Computed values

Crystal; Symmetry; System; Functional; Remark; Result; measured
ilmenite-type NbLiO3; R-3, rhombohedral; -; GGA-PBE; -; computed band gap 3.94 eV; NbLiO3 (trigonal, R3c): band gap 4.0 eV
rock-salt LiCl; Fm-3m; -; HSE06@PBE; -; computed band gap 7.87 eV; band gap 9.4 eV (rock salt, mostly low-temperature values)
RuPd4AlI2; I4/mmm; -; PBE+D3(BJ); -; volume 19.6 Å³/atom; -
MgSiO3 (001) surface; C2/m, monoclinic; slab thickness = 16.5 Å; GGA-PBEsol; -; computed band gap 2.77 eV; bulk MgSiO3 (enstatite, Pbca): band gap 8.8 eV (300 K, normal-incidence specular reflectance)
As2Se3; C2/m, monoclinic; 2D sheet, layer count 3; RPBE+D3; -; electron affinity 4.30 eV; -
Ga6TeSe5; Cm; sheet, 1 layer; PBE+D3(BJ); -; energy of formation -0.45 eV/atom; -
NbTa2N3; P3, trigonal; neutral vacancy on the Nb sublattice (3-fold site), 36-atom simulation cell; r²SCAN; -; "mean outward shift of the defect site's first shell of neighbours 0.031 Å; largest shift of a host atom 0.038 Å"; -
ordered SbTe0.5Se0.5; P3m1, trigonal; Te-site P (site 2 of 3), 1/9 substitution; PBE+D3(BJ); -; "lattice constant a 4.160 Å; lattice constant c 22.62 Å; mean distance from the doped site to its 3 nearest neighbours 2.645 Å; change in volume per atom -1.654 %"; -
LaRu2Al2B; P4/mmm; Mn substituting for Ru, 1 in 8; rev-vdW-DF2; -; "density of states within about 0.4 eV of the Fermi level 0.486 states/eV per atom; net spin moment of the cell 0.003 μB; largest spin moment on one atom 0.005 μB"; -
InTe; R3m, rhombohedral; 2D sheet, layer count 2; GGA-PBE; doubtful; ionization energy 4.99 eV; -
ZrTiCN; R3m, rhombohedral; -; DFT-LDA; -; density of states within about 0.4 eV of the Fermi level 0.284 states/eV per atom; -
rutile CrO2; -; neutral vacancy on the Cr sublattice, 24-atom simulation cell; r²SCAN; -; "density of states within about 0.4 eV of the Fermi level 0.332 states/eV per atom; spin polarisation near the Fermi level 99.92 %; net spin moment of the cell 10 μB; largest spin moment on one atom 2.150 μB"; -
InHf (010) surface; Pnma, orthorhombic; slab thickness = 6.1 Å; GGA-PBEsol; -; work function 4.38 eV; -
Zn5SSe2Te2; Cm; -; Stillinger-Weber (force field); -; bulk modulus 82 GPa; -
ordered Sn0.25Si1.25Ge0.5C; P3m1, trigonal; C-site B (site 4 of 4), 1/12 substitution; GFN1-xTB (tight binding); -; density of states within about 0.4 eV of the Fermi level 0.116 states/eV per atom; -
Fe (111) surface; Fm-3m, cubic; slab thickness = 3.9 Å; r²SCAN; doubtful; work function 5.17 eV; Fe (Im-3m): work function 4.81 eV ((111) face)